Simulation summary

formula & symmetry & case & functional & remark & result & measured \\
\hline
CaNi3Pd2 & P6/mmm & - & r²SCAN & - & highest magnetic moment on any atom 0.78 μB; magnetisation μ0M 0.29 T; absolute value of the spin polarization at EF 63 %; lowest energy among non-FM spin configurations, referenced to FM 15 meV per magnetic atom & - \\
Mn₂CaSi₂ & I4/mmm & - & r²SCAN & - & magnetic moment per atom 0.00 μB/atom & - \\
BeSmHS₂ & P6₃mc & - & r²SCAN & - & V/N 16.2 Å³ per atom & - \\
Rh₂MnSi₂ & Pnma & - & r²SCAN & - & highest magnetic moment on any atom 3.39 μB; magnetisation μ0M 0.00 T; absolute value of the spin polarization at EF 0.0 %; lowest energy among non-FM spin configurations, referenced to FM -24 meV per magnetic atom & - \\
ZnZrN2 & P63mc & - & r2SCAN+rVV10 & - & density ρ 6.28 g cm⁻³; energy above the lowest-energy combination of other phases -51 meV per atom; atomisation energy per atom 5.49 eV/atom & - \\
Sn₃AuBa & I4mm & - & r²SCAN & - & magnetic moment per atom 0.00 μB/atom & - \\
TaCsTe₃ & P6₃/mmc & compare: unasked & RPBE & - & V0 (RPBE) 43.18 Å³ per atom; E_form (GGA-RPBE) -0.614 eV/atom & - \\
SnAs₂Te₄ & R3m & - & r2SCAN+rVV10 & - & ΔHf -0.06 eV/atom & - \\
K₃FeO₄ (potassium ferrate(V)) & Fmm2 & - & r2SCAN+U & - & V/N 17.1 Å³ per atom & K3FeO4 (Pnma): volume 17.15 Å³/atom (diffraction) \\
Li2CoVO4 & Pc & - & r2SCAN+rVV10 & - & ΔHf -2.16 eV/atom & - \\
PdICl & P2₁/c & - & rev-vdW-DF2 & - & ΔHf -0.42 eV/atom & - \\
CsCo₂P₂O₈ & I222 & - & r²SCAN & - & magnetic moment per atom 0.00 μB/atom & - \\
CoNa₄O₄ & P1̄ & - & r²SCAN & - & V/N 13.5 Å³ per atom & - \\
Be₂Fe₃Ge & P3̄m1 & without spin polarization & r²SCAN & - & calculated E_gap 0.00 eV & - \\
BeB2C2 & Cc & - & HSE & - & ΔHf -0.11 eV/atom & - \\
LiBS₂ (lithium metathioborate) & I4̄2d & - & r²SCAN & - & modulus of rigidity 41.5 GPa; elastic modulus 105 GPa & - \\
KBiTi2O6 & Pmma & - & GGA-PBEsol & - & ΔHf -2.53 eV/atom & - \\
OsWTa₄Te₂ & P4mm & - & r2SCAN+rVV10 & the magnetic order is undecided & magnetic moment per atom 0.02 μB/atom & - \\
Ga₂SrTe₄ & I4̄ & - & r2SCAN+rVV10 & - & magnetic moment per atom 0.00 μB/atom & - \\
CsAuCl2 & P4/mmm & - & r2SCAN+rVV10 & - & calculated E_gap 3.66 eV & - \\
NbFe4P2 & P42/mnm & - & r²SCAN & - & density ρ 7.40 g cm⁻³; energy above the lowest-energy combination of other phases 73 meV per atom; atomisation energy per atom 4.97 eV/atom; DOS at EF 0.56 per eV per atom & - \\
MnNiTl₂Cl₆ & P4/mmm & - & PBE+U & - & V/N 25.1 Å³ per atom & - \\
CsAs₂F₇ & C2/m & - & r²SCAN & - & V/N 18.4 Å³ per atom & - \\
AlBeB₂ & P6mm & - & r²SCAN & - & V/N 9.9 Å³ per atom & - \\